First-principles data

[LDA] SnPbCs₂Br₆ (space group Fm3̄m), uniaxial strain ε = +1.6% along [001]: harmonic mean of the directional hole effective masses = 0.060 m0, energy relative to the unstrained structure = 1.867 meV atom⁻¹, applied uniaxial stress (σ > 0 for tension) = 0.949 GPa
[r2SCAN] Ni₆PtFe (space group P4/mmm), (001) in-plane biaxial strain of -4.5%: average DOS within approximately ±0.2 eV of the Fermi level = 1.033 states/eV per atom, near-E_F spin polarization = -69.30 %, maximum spin magnetic moment on a single atom = 3.057 Bohr magnetons
[r2SCAN] Pt₄S₃Se₂Te₃ (space group P3m1): average DOS within approximately ±0.4 eV of the Fermi level = 0.522 states/eV per atom
[AM05] TiMg₂SiO₆ (space group Cm): cell volume per atom = 11.0 A^3/atom
[PBE] Al₂ScBN₄ (space group Pm): calculated E_g = 3.12 eV
[HSE06@PBE] Li₂GeWO₆ (space group R3̄), +3.6% (101̄0) biaxial strain, out-of-plane dimension fixed: calculated E_g = 3.82 eV
[LDA] rock-salt ZnO (space group Fm-3m): cell volume per atom = 9.2 A^3/atom; vs experiment: ZnO (P63mc): volume 11.90 Å³/atom (298 K, diffraction)
[LDA] FeSrO₂ (space group P4/mmm), AFM, alternating (001) planes: net spin moment = 0.00 μ_B/atom